- Ca$_2$Co$_3$Zn [R$\bar{3}$m], in the Ca$_2$Rh$_3$Zn lattice: r2SCAN magnetic moment 0.6 Bohr magnetons per atom
- Co2NiSn [P4/mmm]: r2SCAN (remark: doubtful: it relaxed to a cell whose proportions differ from the given one's by over 8%) magnetic moment 0.8 Bohr magnetons per atom
- TaCo$_2$ [Fd$\bar{3}$m], under biaxial strain of +1.5% in the (001) plane: HSE06 magnetic moment 1.4 Bohr magnetons per atom
- Fe$_3$PtO [Pm$\bar{3}$m], moments aligned in the same direction: vdW-DF2 magnetic moment 1.6 Bohr magnetons per atom
- VPd$_5$Te [P4/mmm]: PBEsol magnetic moment 0.0 Bohr magnetons per atom
- RuInO$_4$ [P2$_1$/c]: LDA magnetic moment 0.1 Bohr magnetons per atom
- Lu$_2$CrAlO$_6$ [P4/mmm]: r2SCAN (remark: not the ground state) magnetic moment 0.3 Bohr magnetons per atom
- MnBiO [R$\bar{3}$m]: r2SCAN magnetic moment 1.3 Bohr magnetons per atom
- SrRuTeO$_6$ [P312], under biaxial strain of -1.5% in the (0001) plane: PBEsol magnetic moment 0.2 Bohr magnetons per atom
- Ir$_2$Pt$_3$Ni$_2$ [R3m], in the Co$_2$Pt$_3$Ni$_2$ lattice: PBEsol magnetic moment 0.1 Bohr magnetons per atom
- Ca$_3$CrN$_3$ [Cmcm], in the Ca$_3$TiN$_3$ lattice: SCAN+rVV10 magnetic moment 0.1 Bohr magnetons per atom
- WRh$_2$Co [Ama2]: PBEsol magnetic moment 0.1 Bohr magnetons per atom
- V$_4$ZrS$_{10}$ [P$\bar{3}$m1], under biaxial strain of -3% in the (0001) plane: r2SCAN+rVV10 magnetic moment 0.3 Bohr magnetons per atom
- AgNi$_2$VS$_4$ [P$\bar{4}$2m], under biaxial strain of +2% in the (001) plane: v2-sregTM magnetic moment 0.2 Bohr magnetons per atom
- Fe$_3$Mn$_2$PdNi$_6$ [Pmm2]: HSE12s (remark: doubtful: the cell isn't fully relaxed) magnetic moment 2.1 Bohr magnetons per atom
- Mn$_2$CuIn$_3$ [P4/mmm]: LDA magnetic moment 1.1 Bohr magnetons per atom
- CsCl-type CoSi [Pm-3m], -3% biaxial strain in the (001) plane: r2SCAN+rVV10 magnetic moment 0.3 Bohr magnetons per atom
- YFeCd$_5$ [P4/mmm], in the YFeIn$_5$ lattice: HSE06 magnetic moment 0.0 Bohr magnetons per atom
- H$_6$MnO$_3$F$_3$ [R3m]: PBEsol magnetic moment 0.3 Bohr magnetons per atom
- Cu$_2$MnSnS$_4$ [Aem2], in the Cu$_2$HgSnS$_4$ lattice: PBEsol magnetic moment 0.5 Bohr magnetons per atom [experimental value: unstrained Cu2MnSnS4 (I-42m): saturation moment per atom 0.5875 μB (in a saturating field, 1.4 K, vibrating-sample magnetometry)]
- CdMn$_3$Se$_2$Te$_2$ [R3m]: LDA (remark: not the ground state) magnetic moment 1.8 Bohr magnetons per atom
- FePd$_2$Ni [P2/m]: AM05 magnetic moment 1.1 Bohr magnetons per atom
- Cu$_3$CoPtNi [P4mm]: AM05 magnetic moment 0.4 Bohr magnetons per atom
- CrPO4 [Cmcm], at 15 GPa: r2SCAN magnetic moment 0.5 Bohr magnetons per atom